DFT results

Zr5NbC6 (C2/m)
functional: r²SCAN
shear modulus G: 185 GPa
elastic modulus (E): 444 GPa
lateral contraction ratio ν: 0.20
mass density: 6.76 g/cm3
bulk modulus of elasticity: 244 GPa
elastic anisotropy index Aᵁ: 0.01

La2Pt4Al5 intermetallic (Fmmm)
functional: r²SCAN
shear modulus G: 52.2 GPa
elastic modulus (E): 137 GPa
lateral contraction ratio ν: 0.31
mass density: 9.28 g/cm3
bulk modulus of elasticity: 122 GPa
elastic anisotropy index Aᵁ: 0.18

PrNi2P2 (I4/mmm)
functional: r²SCAN
shear modulus G: 84.0 GPa
elastic modulus (E): 207 GPa
lateral contraction ratio ν: 0.24
mass density: 7.08 g/cm3
bulk modulus of elasticity: 128 GPa
elastic anisotropy index Aᵁ: 0.51

CrNiPdPt intermetallic (I-4m2)
functional: r²SCAN
shear modulus G: 90.6 GPa
elastic modulus (E): 234 GPa
lateral contraction ratio ν: 0.29
mass density: 12.5 g/cm3
bulk modulus of elasticity: 188 GPa
elastic anisotropy index Aᵁ: 0.66

Mn5CrO12 (manganese chromium oxide) (C2/m)
functional: r²SCAN+U+rVV10
shear modulus G: 46.7 GPa
elastic modulus (E): 117 GPa
lateral contraction ratio ν: 0.26
mass density: 4.58 g/cm3
bulk modulus of elasticity: 45.0 GPa
elastic anisotropy index Aᵁ: 11

Na3BiO(OH)4·2H2O (P-1)
functional: r²SCAN+rVV10
shear modulus G: 15.7 GPa
elastic modulus (E): 40.9 GPa
lateral contraction ratio ν: 0.30
mass density: 3.66 g/cm3
bulk modulus of elasticity: 32.6 GPa
elastic anisotropy index Aᵁ: 4.0

VMn3Ru4 (Pmmm)
functional: r²SCAN
shear modulus G: 113 GPa
elastic modulus (E): 289 GPa
lateral contraction ratio ν: 0.28
mass density: 9.57 g/cm3
bulk modulus of elasticity: 216 GPa
elastic anisotropy index Aᵁ: 0.40

Pb2HgF6 (Immm)
functional: r²SCAN
shear modulus G: 17.1 GPa
elastic modulus (E): 47.9 GPa
lateral contraction ratio ν: 0.40
mass density: 8.30 g/cm3
bulk modulus of elasticity: 77.3 GPa
elastic anisotropy index Aᵁ: 1.1

Y2Pd5Sn2 intermetallic (P4/mmm)
functional: r²SCAN
shear modulus G: 30.3 GPa
elastic modulus (E): 83.5 GPa
lateral contraction ratio ν: 0.38
mass density: 8.87 g/cm3
bulk modulus of elasticity: 111 GPa
elastic anisotropy index Aᵁ: 0.69

Mn2FeB2 (P4/mbm)
functional: r²SCAN
shear modulus G: 163 GPa
elastic modulus (E): 393 GPa
lateral contraction ratio ν: 0.20
mass density: 6.96 g/cm3
bulk modulus of elasticity: 220 GPa
elastic anisotropy index Aᵁ: 0.32

dinickel boride (Fddd)
functional: r²SCAN
shear modulus G: 107 GPa
elastic modulus (E): 285 GPa
lateral contraction ratio ν: 0.33
mass density: 8.31 g/cm3
bulk modulus of elasticity: 277 GPa
elastic anisotropy index Aᵁ: 0.07
experimental value: Ni2B (I4/mcm): density = 8.03 g/cm³ (X-ray), bulk modulus = 236.8 GPa (powder, high-pressure X-ray diffraction)

TiNb2Al2 intermetallic (P4/mbm)
functional: r²SCAN
shear modulus G: 103 GPa
elastic modulus (E): 251 GPa
lateral contraction ratio ν: 0.22
mass density: 5.62 g/cm3
bulk modulus of elasticity: 150 GPa
elastic anisotropy index Aᵁ: 0.43